Compound  Symmetry  System  Method  Remark  Result  lab value
K2TeO3  P-3  gap: HSE06, wavelength: 589, thickness: 500  r2SCAN with independent particles and HSE06's gap  -  variation of the optical absorption onset with polarisation 0.26 eV; abs. coeff. (589 nm) 0.00 per μm; photovoltaic efficiency limit for an absorber thickness of 500 nm 0.0 %; ε_∞ (IPA) 2.88; Abbe number (ν_d) 30.2  -
stannite Cu2ZnSnS4  -  -  DD-RSH-CAM with spin-orbit coupling  -  theoretical DD-RSH-CAM direct–fundamental gap difference E_g,dir − E_g 0.00 eV  -
ottemannite Sn2S3  Pnma  temperature: 600, bands: hse06, doping: 19  Boltzmann transport with scattering in proportion to the density of states (r2SCAN's bands fitted to HSE06's, with spin-orbit coupling)  -  n-type Seebeck coefficient S (10¹⁹ cm⁻³, 600 K, DOS-proportional scattering) -445 μV K⁻¹; Seebeck coefficient at 600 K and a hole concentration of 10¹⁹ cm⁻³ (scattering rate proportional to the DOS) 378 μV K⁻¹  -
Sr3Ga2As4  C2/c  -  r2SCANh  -  theoretical band gap E_g 1.54 eV  -
TlBa2RuO6  Fm-3m  -  r2SCAN meta-GGA  -  mass per unit volume 7.74 g/cm³; E_coh per atom 4.84 eV/atom  -
Cu2CdSnTeS3  Cm  temperature: 300  Boltzmann equation in r2SCAN  -  average κ_L at room temperature (BTE, r2SCAN) 4.46 W/(m·K); lowest directional κ_L at room temperature (r2SCAN, phonon BTE) 3.98 W/(m·K); κ_ph anisotropy ratio (max/min, 300 K, r2SCAN-BTE) 1.19; mean relative phonon linewidth at room temperature (r2SCAN) 2.8 %; relative coherence contribution to the lattice thermal conductivity at room temperature (BTE, r2SCAN) 2.16 %  -
La10Sn4O3(1 0 0) surface  I4/mmm  -  r2SCAN meta-GGA  -  work function 2.72 eV  -
Gd5Mo2O12  C2/m  -  r2SCAN meta-GGA  -  G-modulus 73 GPa; modulus of elasticity in tension 191 GPa  -
SrBiMn2O6  I4mm  -  r2SCAN+rVV10, for the best-conducting or the mean polarisation  above a zero of ε1 at 1.28 eV that is too damped to count  lowest plasmon energy ħω_p (highest-conductivity or averaged polarization) 10.74 eV  -
SrCu3O4  Cmmm  -  r2SCAN+U, at 300 K with vibrations  -  atomic volume at room temperature with phonon contributions (r2SCAN+U) 13.50 Å^3/atom  -
Tb6Ni2Hg  Immm  -  r2SCAN meta-GGA  -  mass per unit volume 9.40 g/cm³; energy relative to competing phases 7 meV atom⁻¹; DOS(E_F) 0.83 per eV per atom  -
Cr4SnS8  F-43m  -  r2SCAN meta-GGA  -  phonon MFP at 50% of cumulative κ_L at room temperature from the Boltzmann transport equation with r2SCAN 135.5 nm; four-phonon (4ph) share of scattering among the phonons responsible for heat transport at room temperature from the Peierls–Boltzmann equation in r2SCAN 4.4 %  -
Ac4P3S  Cmmm  -  r2SCAN+rVV10  -  bulk elastic modulus 74 GPa  -
MgTe  Fm-3m  -  r2SCAN meta-GGA  -  mean atomic volume 26.3 Å^3/atom  MgTe (P63mc): volume 33.00 Å³/atom (diffraction)
Sc2Cu17  R-3m  (21-31) surface  r2SCAN meta-GGA  -  surface energy γ 1.60 J m-2  -
Fe2Pd(1 1 0) surface  Fd-3m  -  r2SCAN meta-GGA  -  work function 4.17 eV  -
Zr3TiO8  I-42m  -  r2SCANh  -  theoretical band gap E_g 4.85 eV  -
PbCr4S8  F-43m  -  r2SCAN meta-GGA  the magnetic order is undecided  total magnetic moment per atom 0.90 μB/atom  -
BaCu2GeS4  P3121  -  Boltzmann equation in r2SCAN  -  relative coherence contribution to the lattice thermal conductivity at room temperature (BTE, r2SCAN) 10.71 %; κ_ph anisotropy ratio (max/min, 300 K, r2SCAN-BTE) 1.08; lowest directional κ_L at room temperature (r2SCAN, phonon BTE) 1.71 W/(m·K); mean relative phonon linewidth at room temperature (BTE, r2SCAN) 4.61 %; directionally averaged lattice contribution to the thermal conductivity at room temperature (DFT, r2SCAN) 1.8 W/(m·K)  -
TlMn2Se4  P2/m  -  Boltzmann equation in r2SCAN  without scattering by electrons or spins; metallic, and in good metals electrons carry most of the heat; the lattice part leaves out scattering by electrons, so may be too high  κ_ph anisotropy ratio (max/min, 300 K, r2SCAN-BTE) 5.21; lowest directional κ_L at room temperature (r2SCAN, phonon BTE) 0.26 W/(m·K); directionally averaged lattice contribution to the thermal conductivity at room temperature (DFT, r2SCAN) 0.891 W/(m·K)  -
Ca2Pt3Si5  Ibam  -  r2SCAN meta-GGA  -  highest Γ-point phonon frequency without LO–TO splitting 410 cm^-1; wavenumber of the softest optical phonon 65 cm^-1; Ca vibrational wavenumber (in phase with its own images) 190.5 cm^-1  -
Ca2Nb2O7  P-1  -  HSE06 hybrid DFT  -  theoretical lowest direct bandgap 5.60 eV  -
AgGaAl4S8  F-43m  -  r2SCAN meta-GGA  -  G-modulus 36 GPa; modulus of elasticity in tension 94 GPa  -
AuPb3  I-42m  -  G0W0 from r2SCAN  -  hot-electron lifetime at 2 eV (G0W0) 10.4 fs; inelastic mean free path (IMFP) of 2 eV electrons from G₀W₀ 6.0 nm; inelastic mean free path (IMFP) of 5 eV electrons from G₀W₀ 0.79 nm; τ_h at 2 eV (G₀W₀) 7.3 fs; hot-hole inelastic mean free path λ_h at 2 eV from one-shot GW 3.0 nm  -
MnFeGe  P-3m1  -  r2SCAN meta-GGA  -  mean atomic volume 13.1 Å^3/atom  -
Sc2SnTe4  C2/m  -  r2SCAN+rVV10  -  total magnetic moment per atom 0.00 μB/atom  -
Mn3Fe  Pmmm  -  Meep, on r2SCAN  -  wire-grid polarisation extinction ratio for 365 nm light 32.1 dB; transmission of the wire grid at 365 nm 67 %  -
K2ZnSe2  Ibam  -  strained cells' stresses (r2SCAN+rVV10)  -  longitudinal (P-wave) modulus fed into AMSET 42 GPa  -
Pd5B3  I4/mcm  -  r2SCAN, from the Fermi surface  -  ⟨ħω_p⟩ 3.43 eV  -
RbTlTiO3  Cmcm  -  Boltzmann equation in r2SCAN+rVV10  -  relative coherence contribution to the lattice thermal conductivity at room temperature (BTE, r2SCAN) 17.00 %; maximum-to-minimum directional phonon thermal conductivity ratio at room temperature from vdW-corrected r²SCAN 5.39; smallest principal value of the lattice thermal conductivity tensor at room temperature from r²SCAN with van der Waals interactions 0.53 W/(m·K); r2SCAN+vdW average phonon linewidth-to-frequency ratio at room temperature 7.7 %; average κ_L at room temperature (BTE, r2SCAN) 1.43 W/(m·K)  -
ordered Mg0.5Zn0.5S  P-4m2  -  AMSET without the carriers' screening of phonons (r2SCAN's bands fitted to HSE06's, with spin-orbit coupling)  -  fraction of electron scattering due to polar phonons in the pure crystal at 900 K 96 %; ratio of the maximum n-type power factor along the best axis to the worst-axis power factor at the same carrier concentration (AMSET, 900 K) 1.0; AMSET power factor at 900 K and optimal electron doping along the most favourable axis 3.8 μW/(cm K²); electron conductivity σ_n at 900 K (10¹⁹ electrons/cm³, AMSET) 43 S/cm; electron drift mobility μ computed using AMSET at a carrier density of 10¹⁹ cm⁻³ and 900 K 27 cm² V⁻¹ s⁻¹  -
AgCu2SbTe4  I-42m  -  r2SCANh  -  mean atomic volume 29.4 Å^3/atom  -